HISS run on ordered BeZn0.5Cd0.5Se2 (space group I-4, no. 82) finished: computed bandgap = 3.70 eV
r2SCAN+D3(BJ) run on oxalic acid (space group P21/c, no. 14), pressure: 3 GPa finished: lattice parameter a = 5.213 Å, unit-cell edge length b = 5.550 Å, unit cell dimension c = 5.114 Å, crystallographic density Dx = 2.282 g/cm^3, avg. NN distance rNN = 1.120 Å, min. O–1NN distance = 1.017 Å [expt.: C2H2O4 (P21/c): a = 5.317, b = 5.944, c = 5.399 Å (single crystal, 156 K, single-crystal X-ray diffraction, on the paper's own axes)]
LDA run on LaPtAu2 (space group I4/mmm, no. 139) finished: volume = 19.6 Å3/atom
HSE03+SOC run on MgSc2Ir (space group P4/mmm, no. 123), at the lattice parameters of MgSc2Ni (remark: doubtful) finished: mean carrier speed at the Fermi energy = 3.904 10⁵ m/s
MACE-MPA-0 (machine-learned potential) run on silver hexathiohypodiphosphate (space group Imm2, no. 44) (remark: without LO-TO splitting) finished: highest phonon wavenumber at q = 0 (without LO–TO splitting) = 435 cm⁻¹
PBEsol run on CaGaSi (space group Pmmm, no. 47) finished: volume = 20.8 Å3/atom
r2SCAN run on VPt4 (space group I4/m, no. 87) finished: computed bandgap = 0.00 eV
DSH run on BaAlSnH (space group P3m1, no. 156), at the lattice parameters of SrAlSnH finished: computed direct band gap = 1.612 eV